Calculated properties

| crystal | space group | case | method | remark | result | measured |
|---|---|---|---|---|---|---|
| tritungsten carbide | Pnma, #62 | with the lattice vectors of Cr3C | r2SCAN meta-GGA | - | mean nearest-neighbor separation 2.026 angstrom; mean bond length between the W site and its 2 nearest neighbours 2.037 angstrom | - |
| trinickel tetraselenide | R-3m, #166 | - | PBEsol+DMFT | - | calculated band gap 0.00 eV | Ni3Se4 (C2/m): band gap 0 eV (metallic, no gap) |
| NbPtS2Se2 | Pm | at 2 GPa | GFN1-xTB (tight binding) | doubtful: it relaxed to a cell whose proportions differ from the given one's by over 8% | V/N 16.4 Å^3/atom | - |
| Ga6P2AsSb3 | P3m1, #156 | - | PET-MAD-S 1.6 (machine-learned potential) | without LO-TO splitting | highest phonon wavenumber at q = 0 (without LO–TO splitting) 359 cm^-1 | - |
| InSbSTe2 | Cm | - | MS1 | doubtful: it relaxed to a cell whose proportions differ from the given one's by over 8% | formation energy per atom 0.03 eV/atom | - |
| C15 ZrFe2 | Fd-3m, #227 | - | DFT (PBEsol) | - | formation energy per atom -0.31 eV/atom | formation enthalpy -75 kJ/mol |
| ordered Sr0.5Ca0.5CdO2 | I4/mmm, #139 | - | r2SCAN meta-GGA | - | near-Fermi-level density of states (DOS, window half-width ≈ 0.2 eV) 0.068 states/eV per atom | - |
| tin(II) selenide | - | isolated sheet | HSE06@PBE | - | calculated band gap 1.09 eV | - |
| Mn2Co2PdPt5Ni6 | Fmm2, #42 | - | DFT (PBEsol) | - | V/N 12.5 Å^3/atom | - |
| ordered Hf0.5Ti1.5Si0.25Ge0.75 | C2, #5 | - | DFT (PBEsol) | - | formation energy per atom -0.65 eV/atom | - |
| C15H30InN3O3S3 | P-1, #2 | at 1.5 GPa | r²SCAN+D4 | - | calculated band gap 4.02 eV | - |
| R-phase NiTi | P-3, #147 | [0001]–[1-100] shear strain: +2.25% | HSE06 hybrid DFT | - | calculated band gap 0.00 eV | unstrained NiTi (austenite, Pm-3m): band gap 0 eV (metallic, no gap) |
| YSn3 | Pm-3m, #221 | with the lattice vectors of USn3 | HSE06 hybrid DFT | - | near-Fermi-level density of states (DOS, window half-width ≈ 0.2 eV) 0.415 states/eV per atom; average Fermi velocity 7.977 10⁵ m/s | - |
| PtMn | P4/mmm | - | DFT-LDA | doubtful: the run may have ended in a false, metastable or unconverged electronic or spin state | near-Fermi-level density of states (DOS, window half-width ≈ 0.4 eV) 0.770 states/eV per atom; max. atomic spin moment ms 3.214 μB | ordered moment 4.3 μB (for Mn, neutron diffraction) |
| carbon diselenide | P4_2/mnm, #136 | at 0.5 GPa | B1WC | - | calculated smallest direct gap 3.141 eV | - |
| Zr5Zn2C3 | R-3m, #166 | - | DFT (PBEsol) | - | bulk modulus B 126 GPa | - |
| NdMgPO | R-3m, #166 | ε_biax = +0.8% in the (11-20) plane | HSE06 hybrid DFT | - | magnetic moment per atom 0.75 μB per atom | - |
| Mn2CoAl | F-43m, #216 | ε_biax = -1.5% in the (110) plane | PBEsol+SOC | - | calculated band gap 0.00 eV | - |
| NbSnTe4 | C2/m | - | PET-MAD-S 1.6 (machine-learned potential) | doubtful: it includes the strain energy of another functional's geometry | formation energy per atom -0.33 eV/atom | - |
| FeIrPt6 | I4/mmm, #139 | - | rMS-RPBEl | - | V/N 14.6 Å^3/atom | - |
| ordered ZrSSe0.5Te0.5 | P2_1/m, #11 | - | DFT (PBEsol) | - | V/N 25.8 Å^3/atom | - |
| C8H12N4 | P-1, #2 | uniaxial [001] strain of +1.2% | r²SCAN+D3(BJ) | - | calculated smallest direct gap 3.484 eV | - |
| Ga3SbSe2Te4 | Pm, #6 | - | rev-vdW-DF2 | doubtful | optical constant k at λ = 589 nm 2.278 | - |
| Ba5Bi2OTe | P4/mmm, #123 | - | DFT (PBEsol) | - | calculated band gap 0.37 eV | - |
| Fe5IrSi2 | P-4m2, #115 | - | SevenNet-l3i5 (machine-learned potential) | - | V/N 11.4 Å^3/atom | - |
| CoPtNi2Si4 | Pm, #6 | uniaxially strained by +2% along [100], zero transverse strain | r2SCAN meta-GGA | - | mean nearest-neighbor separation 2.302 angstrom; minimum first-shell coordination distance d_min of Co 2.302 angstrom; largest Co–ligand distance in the first coordination shell 2.779 angstrom | - |
| Ba2AlO3Br | P4/nmm, #129 | - | MACE-MPA-0 (machine-learned potential) | - | V/N 20.1 Å^3/atom | - |
| VTa5C6 | C2/m, #12 | - | PET-MAD-S 1.6 (machine-learned potential) | - | V/N 10.8 Å^3/atom | - |
| TaSn3S3Se5 | Pm | - | rev-vdW-DF2 | doubtful: the average over energy may be far from the value at the Fermi level itself, and can even change the other way | near-Fermi-level density of states (DOS, window half-width ≈ 0.4 eV) 0.218 states/eV per atom | - |
| BiSbCrO5 | P-1 | - | PBE+U | - | magnetic moment per atom 0.38 μB per atom | - |
| Mo2Al3 | I4/mmm, #139 | ε_biax = +2.4% in the (001) plane | HISS | - | V/N 15.6 Å^3/atom | - |
| WNbRu4Co2 | Pmm2, #25 | - | SevenNet-0 (machine-learned potential) | - | V/N 13.9 Å^3/atom | - |